[r2SCAN+rVV10] rhombohedral Ca5Te4S in R-3m, No. 166: volumetric mass density = 4.11 g cm⁻³, E_hull (compound itself excluded from the hull) = 33 meV/atom, cohesive energy per atom = 4.42 eV/atom
[DFT (PBEsol)] hexagonal YPd2Ga in P63/mmc, No. 194, (10-16)-oriented surface: surface energy σ = 1.43 J m⁻²
[r2SCAN meta-GGA] ScTi2N3 in C2/m: V/N = 10.0 Å³/atom
[HSEsol] hexagonal LiSr2SiH in P63/mmc, No. 194: net spin moment = 0.00 μB/atom
[r2SCAN meta-GGA] Be4SeS3 in Pmn21, (100) surface: surface energy σ = 0.59 J m⁻²
[r2SCAN+rVV10] Ta2MoBSb in Cmcm: volumetric mass density = 11.82 g cm⁻³, cohesive energy per atom = 6.70 eV/atom, density of states at the Fermi level = 0.338 per eV per atom
[r2SCAN meta-GGA] tetragonal Ti2W in I4/mmm, No. 139: highest magnetic moment on any atom = 0.40 μB, Js = 0.25 T, modulus of the electron spin polarization P(EF) = 20 %, lowest energy among non-FM spin configurations, referenced to FM = 8 meV per magnetic atom
[r2SCAN meta-GGA] wadeite-type K2HfSi3O9: rigidity modulus = 43 GPa, Young's modulus = 108 GPa
[r2SCAN meta-GGA] orthorhombic Ca9CdO10 in Cmmm, No. 65: net spin moment = 0.00 μB/atom
[r2SCAN meta-GGA] hexagonal CsCo3PtO8 in P63/mmc, No. 194: ΔEf = -1.19 eV/atom
[derived from a search for surface states (r2SCAN)] calcite-type InBO3 in R-3c: semi-local surface gap normalised to the bulk value, Eg,surf/Eg,bulk = 80 %
[r2SCAN+rVV10] LiAlSiTeSe3 in P1: V/N = 25.5 Å³/atom
[r2SCAN meta-GGA] orthorhombic MnNi2Pt3 in Cmmm, No. 65, (151)-oriented surface: E_vac − EF = 4.76 eV
[r2SCAN meta-GGA] Ba6RuO8 in I4/mmm: rigidity modulus = 46 GPa, Young's modulus = 119 GPa
[r2SCAN meta-GGA] orthorhombic Al2VO4 in Imma, No. 74, (121)-oriented surface (remark: may be polar): surface energy σ = 1.67 J m⁻²
[r2SCAN meta-GGA] tetragonal K2Sn2O3 in P42/nnm, No. 134: ΔEf = -1.59 eV/atom
[HSE06 hybrid DFT] tetragonal LiGaO2 in I-42d, No. 122: calculated min. direct gap = 5.08 eV, volumetric mass density = 4.19 g cm⁻³, E_hull (compound itself excluded from the hull) = 18 meV/atom; vs experimental value: LiGaO2 (orthorhombic, Pna21): band gap = 5.6 eV; LiGaO2 (orthorhombic, class 2mm, Pna21): density = 4.19 g/cm³
[r2SCAN meta-GGA] tetragonal Zr5In12Sn3 in I4/m, No. 87: B0 = 86 GPa
[HSE06+D3] Pb4O3Br2 in Ccce: net spin moment = 0.00 μB/atom
[r2SCAN meta-GGA] tetragonal Ti4Au4N3 in P4/mmm, No. 123 (remark: the magnetic order is undecided): net spin moment = 0.00 μB/atom
[r2SCAN+U+rVV10] monoclinic Sr4CuO2(O2)3 in Cc, No. 9, (13-1)-oriented surface: surface energy σ = 0.84 J m⁻²
[r2SCAN meta-GGA] hexagonal Pr10H3(SeH)3Se12 in P63/m, No. 176: ΔEf = -1.72 eV/atom
[r2SCANh] LiMnCrO4 in P4122: calculated energy gap = 3.09 eV
[r2SCAN+rVV10] tetragonal CaPbCdF6 in P4/nmm, No. 129: ΔEf = -3.11 eV/atom
[band alignment in G0W0 (on r2SCAN's bands)] Li6Nb5WOF35 in P1, (001) surface: ionization energy (G0W0) = 12.18 eV, G0W0 electron affinity = 3.87 eV
[r2SCAN+rVV10] tetragonal CuCdBeAlTe4 in I-4, No. 82: volumetric mass density = 5.47 g cm⁻³, E_hull (compound itself excluded from the hull) = 11 meV/atom, cohesive energy per atom = 3.32 eV/atom
[the study of doping limits (r2SCAN, against HSE06's band edges)] Zn2AlSiPSe4 in C222: p-type doping limit above the VBM = 0.86 eV, n-type doping limit (E_CBM − EF) = 0.92 eV, lower of the n-type and p-type doping limits = 0.86 eV
[HSE06 hybrid DFT] rhombohedral GeSi7C8 in R3m, No. 160: calculated min. direct gap = 4.12 eV
[HSE06 hybrid DFT] rhombohedral Ge2SeS in R3m, No. 160: calculated energy gap = 0.47 eV; vs experimental value: Ge2SeS (alloy, Pnma): band gap = 1.28 eV (optical absorption)
[r2SCAN+U] orthorhombic Li4Fe3CrO8 in Pmma, No. 51: rigidity modulus = 85 GPa, Young's modulus = 212 GPa
[r2SCAN meta-GGA] tetragonal Pt4Cu in I4/m, No. 87: V/N = 14.6 Å³/atom
[r2SCAN+rVV10] tetragonal RbMg2AsI2 in P-4m2, No. 115: B0 = 25 GPa